Compound	Symmetry	System	measured	Theory	Remark	Result
In5Te6	R-3m	-	-	r2SCAN+rVV10	-	calculated Eg 0.00 eV
Sn2MgS4	Fd-3m	-	-	DFT-r2SCAN	-	total magnetic moment per atom 0.00 Bohr magnetons per atom
Hf2BiPrO7	P21	-	-	DFT-r2SCAN	-	aa component of the lattice thermal conductivity tensor at 300 K (BTE with r2SCAN force constants) 1.75 W/(m·K); κ_lat,b (300 K, BTE, r2SCAN) 1.33 W/(m·K); κL along c at 300 K (r2SCAN-BTE) 1.05 W/(m·K); Λ50 at 300 K (phonon BTE, r2SCAN) 18.3 nm; isotropic average of the lattice thermal conductivity tensor at 300 K without isotopic disorder (phonon Boltzmann equation, r2SCAN meta-GGA) 1.37 W/(m·K); four-phonon (4ph) share of scattering among the phonons responsible for heat transport at 300 K from the Peierls–Boltzmann equation in r2SCAN 11.8 %
alpha-dimagnesium tricarbide	-	-	formation enthalpy 80 kJ/mol (298 K)	r2SCANh	-	formation energy from the elements 0.07 eV atom⁻¹
β-copper thiocyanate	R3m	-	-	MPB, on r2SCAN with the gap of HSE06	-	minimum wavelength for anomalous GVD in a waveguide 751 nm
Sn3Ge	Pmc21	temperature: 300, bands: hse06, doping: 20	-	Boltzmann transport in two models of scattering (r2SCAN's bands fitted to HSE06's, with spin-orbit coupling)	-	two-signed thermopower at 300 K 22 μV K⁻¹
HfGeBr4Cl2	P1	-	-	Meep, on r2SCAN with the gap of HSE06	-	ER of the wire-grid polarizer (WGP) at 193 nm 31.6 dB; WGP transmittance at 193 nm 30 %
NbZr2C3(10-10) surface	P63/mmc	-	-	DFT-r2SCAN	-	E_surf 2.26 J/m²
trifluorosulfonium tetrafluoroborate ((SF3)(BF4))	F23	-	(SF3)(BF4) (phase not stated): formation enthalpy -2025 kJ/mol (298 K)	r2SCAN+rVV10	-	formation energy from the elements -2.33 eV atom⁻¹
BeB2O4	R-3	temperature: 300, grain: 20	-	DFT-HSE06	-	HSE06 lattice thermal conductivity κ_lat in the c direction at 300 K from the phonon Boltzmann equation 135.43 W/(m·K)
vanadium dioxide fluoride (VO2F)	Pnma	-	-	r2SCAN+rVV10	-	total magnetic moment per atom 0.00 Bohr magnetons per atom
V3N	Cmc21	-	-	DFT-r2SCAN	the magnetic order is undecided	total magnetic moment per atom 0.07 Bohr magnetons per atom
InGaTeSe	R3m	temperature: 300, bands: hse06, carriers: electrons, doping: 19	-	AMSET without the carriers' screening of phonons (r2SCAN's bands fitted to HSE06's, with spin-orbit coupling)	-	S (AMSET, ne = 10¹⁹ cm⁻³, T = 300 K) -245 μV K⁻¹; maximum n-type power factor at 300 K (AMSET) 17.3 μW/(cm K²); AMSET power factor at 300 K and optimal electron doping along the most favourable axis 18.8 μW/(cm K²); AMSET n-type PF_best/PF_worst at 300 K and the optimal doping for the best axis 1.1; maximum figure of merit zT under electron doping at 300 K using an assumed lattice thermal conductivity 0.39
KCu2SbSe4	I-42m	-	-	DFT-HSE06	-	total magnetic moment per atom 0.00 Bohr magnetons per atom
ThInY2N2	P63/mmc	-	-	DFT-PBEsol	-	mean atomic volume 19.5 Å^3/atom
YMnCu4	F-43m	-	-	DFT-r2SCAN	-	total magnetic moment per atom 0.74 Bohr magnetons per atom
Ti5Sc3C8	R-3m	-	-	DFT-r2SCAN	-	logarithmic average phonon frequency ω_log 47.0 meV; λL (clean limit, r2SCAN) 40 nm; clean-limit coherence length (r2SCAN) 1543 nm; electron–phonon coupling constant times mean square phonon energy in r2SCAN 1049 meV²
iron monostannide (FeSn)	P4/mmm	-	FeSn (P6/mmm): volume 18.15 Å³/atom (diffraction)	DFT-r2SCAN	-	mean atomic volume 16.6 Å^3/atom
Ag3Li(111) surface	Pm-3m	-	-	DFT-r2SCAN	-	E_surf 0.83 J/m²
Be2SiC2(101) surface	P-4m2	-	-	DFT-r2SCAN	may be polar	E_surf 2.21 J/m²
TaTi6FeO16	C2/m	-	-	r2SCAN+U	-	compression modulus 231 GPa
Co2Be9B	R3m	-	-	DFT-r2SCAN	-	compression modulus 171 GPa
Al3ZrC3	P63/mmc	-	-	DFT-r2SCAN	-	width of the transparency window above the lowest plasmon 0.30 eV; hyperbolic bandwidth 1.26 eV; C* (CIE L*C*h) 9; perceptual lightness L* 58; a* value -6; CIE 1976 colour parameter b* -6
InScO3	R-3	-	-	DFT-HSE06	-	total magnetic moment per atom 0.00 Bohr magnetons per atom